* Hg₂MgSe₂S [Cmc2₁]: HSE06 hybrid DFT calculated least direct gap 1.28 eV, calculated band gap with spin-orbit coupling 1.21 eV
* ferroelectric TaLiO₃: HSE06 hybrid DFT calculated least direct gap 5.44 eV, density 7.46 g/cm³, energy above competing phases -38 meV/atom; vs measured: smallest direct gap 4.9 eV (298 K), density 7.454 g/cm³ (trigonal, 298 K, X-ray density)
* Ag₂HfP₂O₈ [P3̄]: r2SCANh calculated least direct gap 4.45 eV, calculated band gap with spin-orbit coupling 4.29 eV, density 5.28 g/cm³, energy above competing phases 46 meV/atom
* CaB₅O₇F₃ [Cmc2₁]: HSE06 hybrid DFT calculated least direct gap 8.78 eV
* Mn₂CaF₆ [P3̄1m]: HSE06 hybrid DFT calculated least direct gap 5.06 eV
* NaSbTe2 [R-3m]: HSE06 hybrid DFT calculated least direct gap 1.45 eV, calculated band gap with spin-orbit coupling 0.97 eV; vs measured: NaSbTe2 (alloy, Fm-3m): band gap 0.47 eV
* CaSb₂O₆ [P4₂/mnm]: HSE06 hybrid DFT calculated least direct gap 2.74 eV
* In₂S₅ [C2/m]: HSE06 hybrid DFT calculated least direct gap 1.45 eV